Simulation summary

ZrMo2Se4Te2 (space group Cm) by vdW-DF3-opt1 => density of states within about 0.2 eV of the Fermi level 0.515 states/eV per atom
SrAu2AgZn2 (space group P-3m1) by PBEsol => lowest optical phonon at the zone centre (negative if imaginary) 55.81 cm⁻¹
PtPd5Ag4 (space group P4/mmm), (110) surface, 3.9 Å film by r²SCAN => work function 4.88 eV
GeO<sub>4</sub>Sn (space group Cmmm), S atom occupying an O lattice site (S<sub>O</sub>) (next to 2 Ge and 1 Sn), 1 in every 16 substituted by HSE06 (remark: doubtful: it includes the strain energy of another functional's geometry) => substitution energy 4.05 eV
CoFePd<sub>4</sub> (space group P4/mmm) by PBEsol => lowest optical phonon at the zone centre (negative if imaginary) 84.17 cm⁻¹
CoIrLa<sub>6</sub>Pt<sub>2</sub> (space group R3), neutral interstitial Pt (Pt<sub>i</sub>), 30-atom simulation cell by r²SCAN => density of states within about 0.4 eV of the Fermi level 0.742 states/eV per atom
Mo6Ag (space group Fmmm), (010) surface, 8.8 Å film by r2SCAN+D3(BJ)-ATM => theoretical band gap 0.00 eV
CoPtZn2 (space group P4/mmm), Al substituting for Zn, 1 in 16 by PBEsol => density of states within about 0.4 eV of the Fermi level 0.750 states/eV per atom, spin polarisation near the Fermi level -54.76 %, net spin moment of the cell 5.657 μB, largest spin moment on one atom 0.872 μB
Al<sub>4</sub>Au<sub>2</sub>SiY (space group P4/nmm), neutral Si antisite on the Au site (Si<sub>Au</sub>) (5-fold site), 32-atom simulation cell by LDA => density of states within about 0.4 eV of the Fermi level 0.316 states/eV per atom
La4SbN2 (space group P21/m), neutral Sb vacancy, 28-atom cell by r²SCAN => mean outward shift of the defect site's first shell of neighbours -0.066 Å, largest shift of a host atom 0.175 Å
FeIr2Rh (space group Pmm2), (110) surface, 6.5 Å film by r²SCAN (remark: not the ground state) => net magnetic moment 0.76 μB/atom
Rb<sub>4</sub>SSe (space group P4/mmm), neutral vacant S site (Va<sub>S</sub>), 48-atom supercell, referenced to the pure elements by r2SCAN+rVV10 => formation energy 4.28 eV
RbNa2AuO2 (space group Pnnm), (010) surface, 10.1 Å film by r2SCAN+SOC => theoretical band gap 1.60 eV
Rb2TiF5 (space group P4/mmm) by r²SCAN => lattice constant a 6.253 Å, lattice constant c 3.973 Å
Te<sub>2</sub>W (space group Pnma) by HSE06+D3(BJ) => formation energy -0.14 eV/atom; vs lab value: Te2W (Pmn21): formation enthalpy = -38 kJ/mol, or -0.131 eV/atom (single crystal, 298.15 K, fluorine combustion calorimetry)
Al<sub>3</sub>InSr<sub>2</sub>Zn<sub>4</sub> (space group P-4m2), neutral vacant Al site (Va<sub>Al</sub>) (4-fold site), 30-atom simulation cell by r²SCAN => mean outward shift of the defect site's first shell of neighbours 0.094 Å, largest shift of a host atom 0.137 Å
KS<sub>2</sub>Ti (space group R3m), neutral vacant Ti site (Va<sub>Ti</sub>), 28-atom supercell, referenced to the pure elements by r2SCAN+D3(BJ) => formation energy 3.08 eV
Y3Rh2AgIn3 (space group P31m), neutral Rh-on-Y antisite, 27-atom cell by r²SCAN => density of states within about 0.4 eV of the Fermi level 0.544 states/eV per atom
CoTi (space group Pnma), (100) surface plane, 10.4 Å thick by r²SCAN => mean distance to the nearest neighbour 2.376 Å, distance between the film's outermost nuclei 9.434 Å, shortest distance between two atoms 2.362 Å
LaPdZn (space group P31m), Hf atom occupying a La lattice site (Hf<sub>La</sub>), 1 in every 9 substituted by HSE06 => density of states within about 0.4 eV of the Fermi level 0.574 states/eV per atom
F<sub>5</sub>KZr (space group Immm) by r²SCAN => volume 20.2 Å³/atom; vs lab value: F5KZr (P-1): volume = 13.64 Å³/atom (293 K, diffraction)
In2AlPAs2 (space group P-3m1), (10-10) surface, 13.4 Å film by mTASK (remark: doubtful) => work function 4.49 eV
Rh<sub>3</sub>V (space group P6<sub>3</sub>/mmc), (0001) surface plane, 8.5 Å thick by r²SCAN => work function 5.06 eV
La<sub>4</sub>PSe<sub>3</sub> (space group I4/mmm) by r²SCAN => formation energy -2.19 eV/atom
Mn<sub>4</sub>NbZr (space group P-3m1) by HISS (remark: doubtful: the cells may be in different spin or electronic states, so their differences needn't come from the stated change) => density of states within about 0.4 eV of the Fermi level 0.512 states/eV per atom
As<sub>2</sub>Cs<sub>2</sub>In<sub>2</sub>O (space group C2/m), (010) surface plane, 4.3 Å thick by AM05 (remark: doubtful: it includes the strain energy of another functional's geometry) => surface energy 0.39 J/m2
L10 AuCu, Mn atom occupying a Cu lattice site (Mn<sub>Cu</sub>), 1 in every 16 substituted by optB88-vdW (remark: doubtful: it includes the strain energy of another functional's geometry) => substitution energy 0.16 eV
Al<sub>4</sub>As<sub>2</sub>InSb<sub>3</sub> (space group Cm), (010) surface plane, 8.5 Å thick by PBEsol => surface energy 0.58 J/m2
MoS<sub>5</sub>TeW<sub>2</sub> (space group P3m1), As atom occupying a S lattice site (As<sub>S</sub>) (site 2 of 5), 1 in every 20 substituted by rVV10 => substitution energy 1.83 eV
tetragonal FeIrPt6 (100) (space group I4/mmm), 7.7 Å thick film by r²SCAN => work function 5.38 eV
ClI<sub>2</sub>InPb (space group Cmcm), 2D slab, 2L by N12-SX => ionization energy 5.66 eV
CGe<sub>2</sub>Sn (space group P-6m2), neutral vacant Ge site (Va<sub>Ge</sub>) (next to 1 C), 32-atom simulation cell by HISS (remark: doubtful: the moment doesn't fit the electron count, so bands are partly filled on this k-mesh) => theoretical gap between filled and empty levels 0.000 eV, net spin moment of the cell 1.5 μB, largest spin moment on one atom 0.629 μB